Calculated properties

| formula | space group | case | experimental value | method | remark | result |
|---|---|---|---|---|---|---|
| PbZn2O4 | #227 | - | - | SevenNet-0 (machine-learned potential) | - | longitudinal sound speed in the polycrystalline material 4.837 km s⁻¹; aggregate shear-wave velocity V_S 2.026 km s⁻¹; Θ_D (elastic) 291.4 K |
| BiLuO4 | #15 | - | - | SevenNet-l3i5 (machine-learned potential) | - | bulk modulus B_0 114 GPa |
| D019 Ir3W | - | - | - | HSE06 | - | density of electronic states g(E) within roughly 0.2 eV on either side of the Fermi level 0.361 states/eV per atom |
| ZnCuMg | #6 | - | - | AM05 | - | density of electronic states g(E) within roughly 0.2 eV on either side of the Fermi level 0.236 states/eV per atom |
| Ca2Mg4TeS5 | C2/m | - | - | PBEsol | - | low-frequency dielectric constant 16.8 |
| VTiCN | P2/m | - | - | PBEsol | - | Θ_D (elastic) 983.5 K |
| GaS | #166 | uniaxial [0001] strain of -0.5% | unstrained GaS (3-layer polytype, R-3m): a = 3.605, c = 23.45 Å (powder X-ray diffraction); unstrained GaS (hexagonal (lamellar), P63/mmc): density 3.86 g/cm³ | r²SCAN+D3(BJ) | - | cell length a 3.587 Å; unit-cell parameter c 23.06 Å; mass density 3.947 g/cm³; average nearest-neighbor distance ⟨d_NN⟩ 2.328 Å; minimum first-shell distance around S 2.328 Å; maximum first-shell S–neighbour separation r_max 2.328 Å |
| Al2Ga2Sc3N7 | #166 | - | - | r²SCAN | without LO-TO splitting | highest phonon wavenumber at q = 0 (without LO–TO splitting) 754 cm-1 |
| HgLaPO | #129 | - | - | LDA | - | lowest zone-centre optic mode frequency (negative when imaginary) 33.38 cm-1 |
| Al5CoY | #123 | - | - | r²SCAN | - | lowest zone-centre optic mode frequency (negative when imaginary) 164.9 cm-1 |
| Al5As4Sb | I-4m2 | -0.5% uniaxial strain along [001] | - | MS1 | - | cell volume per atom 24.4 Å³ per atom |
| Ga6P2AsSb3 | P3m1 | - | - | PET-OMat-S (machine-learned potential) | - | bulk modulus B_0 54 GPa |
| PbCdCu2S2Se2 | #5 | [010]–[100] shear strain: +3.6% | - | r²SCAN | - | lowest zone-centre optic mode frequency (negative when imaginary) 54.26 cm-1 |
| SnInSe3 | #162 | - | - | rMS-RPBEl | doubtful: it includes the strain energy of another functional's geometry | enthalpy of formation -0.30 eV/atom |
| Ga2InBAs4 | #8 | - | - | HSEsol+SOC | - | calculated electronic band gap 0.59 eV |
| AuPtZr4 | #123 | - | - | r²SCAN | - | cell length a 3.345 Å; unit-cell parameter c 11.03 Å; mass density 10.19 g/cm³; average nearest-neighbor distance ⟨d_NN⟩ 2.936 Å; Au–neighbour distance averaged over the 12 closest atoms 3.105 Å |
| Cu2BaO2 | #141 | [001]–[100] shear strain: +2.25% | - | r²SCAN | - | lowest zone-centre optic mode frequency (negative when imaginary) 49.94 cm-1; mean high-frequency relative permittivity 5.546; static refractive index n(0) averaged over directions 2.355 |
| MgCaTe2 | P4/mmm | - | - | BLYP | - | Hill shear modulus 27.06 GPa; VRH Young's modulus 66.71 GPa; elastic stiffness coefficient c11 73.51 GPa; elastic stiffness coefficient c12 27.39 GPa; elastic stiffness coefficient c13 22.82 GPa; elastic stiffness coefficient c33 81.07 GPa |
| NiAs-type ScTe | #194 | - | - | r²SCAN | - | density of electronic states g(E) within roughly 0.2 eV on either side of the Fermi level 0.775 states/eV per atom; avg. Fermi velocity v_F 2.960 10⁵ m/s |
| Li2ClBr | I-42d | - | - | PBEsol | - | mean high-frequency relative permittivity 2.704; static refractive index n(0) averaged over directions 1.644; double refraction (n_e − n_o) 0.002 |
| NiSnSeS2 | C2/m | - | - | LDA | - | hole effective mass (harmonic mean over directions) 1.165 mₑ |
| ZrBa2GeO6 | #225 | - | - | DD-PBE0 | - | calculated E_g (direct) 6.217 eV |
| SrCa2As2P | Amm2 | - | - | r²SCAN | - | enthalpy of formation -1.28 eV/atom |
| AgLiS | #31 | - | - | HSE06 | - | calculated electronic band gap 1.93 eV |